When Ba(N3)2 (P21/m) is measured, the static permittivity is 7.7. Within DFT (r2SCAN), Ba(N3)2 (space group No. 11) is found to have a static relative permittivity of 6.9.

As measured, Ce3Al (P63/mmc) has a formation enthalpy of -22 kcal/mol (298 K). Ce3Al (space group P63/mmc) was studied in vdW-DF3-opt2, where its heat of formation equals -0.13 eV atom⁻¹.

Heusler Pd2TiSn was studied in optB88-vdW, where its magnetic moment equals 0.00 μB per atom.

Ba2GdNbO6 (space group No. 87) was studied in r2SCANh, where its calculated band gap equals 4.35 eV.

Within revPBE, BaGd2ZnO5 (space group No. 62) is found to have a magnetic moment of 0.00 μB per atom.

In experiments on Mo3Si (Pm-3n), a = 4.893 Å (Cr3Si type, annealed). Within r2SCAN0, A15 Mo3Si (space group No. 223) is found to have an a-axis length of 4.844 angstrom.

In the lab, MgTa2O6 (P42/mnm) shows a static permittivity of 30.3 (ceramic, at microwave frequencies). Within PBE0, trirutile MgTa2O6 is found to have a static relative permittivity of 30.6.

When Sb2O5 (C2/c) is measured, the formation enthalpy is -971.9 kJ/mol (298 K, Barin thermochemical tables). Sb2O5 (space group No. 15) was studied in SCAN, where its heat of formation equals -1.33 eV atom⁻¹.

Experimentally, ZnAl2O4 (Fd-3m) has a static permittivity of 8.5 (spinel, ceramic, microwave frequency). Within BLYP, ZnAl2O4 spinel is found to have a static relative permittivity of 9.8.

Experimentally, CuAs2O4 (P42/mbc) has a = 8.57 Å (trippkeite, X-ray powder diffraction). Within BLYP, CuAs2O4 (space group No. 135) (remark: it relaxed far from the starting structure) is found to have an a-axis length of 9.923 angstrom and a lattice parameter c of 5.744 angstrom.

Experimentally, BiSeI (Pnma) has a formation enthalpy of -102.7 kJ/mol, or -0.3548 eV/atom (powder, 298 K, EMF of concentration cells). BiSeI (space group No. 62) was studied in BEEF-vdW, where its heat of formation equals -0.43 eV atom⁻¹.

CaCuP2O7 (space group P21/c) was studied in PBE+D3, where its ε_∞ equals 3.59.